Computed values

TiZrO4 in P21 by PBE (remark: doubtful: it includes the strain energy of another functional's geometry) -> formation enthalpy -3.2 eV/atom; vs expt.: TiZrO4 (Pbcn): formation enthalpy = -2024.1 kJ/mol (298 K)
PdSr2O3 in Immm, +2% uniaxial strain along [001], other dimensions held by WC (remark: without LO-TO splitting) -> highest-frequency Γ mode without LO–TO splitting 656 1/cm
Sn2SSe in P4/mmm by PBE -> softest optical mode frequency at q = 0 (negative if unstable) -87.12 1/cm
Sc5Lu3Se in P-62m by r2SCAN+SOC (remark: doubtful: it includes the strain energy of another functional's geometry) -> formation enthalpy -0.4 eV/atom
In4PBiSb2 in Pmm2 by PBEsol -> formation enthalpy 0.0 eV/atom
GaInS2, ultrathin sheet, -1% biaxial strain in its plane by PBE -> computed band gap 2.0 eV
GaBAs2 in P-4m2 by PBEsol -> computed band gap 0.3 eV
ScB5P6 in Amm2 by PBE+D3(BJ) -> volume 15 Å3/atom
GaInN2 in R3m, -3.6% biaxial strain in the (0001) plane, other dimensions held by GFN1-xTB (tight binding) -> strain energy per atom 26.07 meV/atom, direction-averaged in-plane stress σip (positive for tension) -8.492 GPa
Sc in R-3m, -1% biaxial strain in the (0001) plane by PBEsol -> volume 23 Å3/atom; vs expt.: unstrained Sc (P63/mmc): volume = 25.00 Å³/atom (diffraction)
BiSbSe3, ultrathin sheet, +0.75% biaxial strain in its plane by PET-OMAD-S+D3(BJ) (machine-learned potential) -> strain energy per atom 0.670 meV/atom, average in-plane stress (tensile positive) 0.507 N/m
Sn2Si4C5Ge in P3m1 by r²SCAN -> density of electronic states g(E) within roughly 0.4 eV on either side of the Fermi level 0.146 states/eV per atom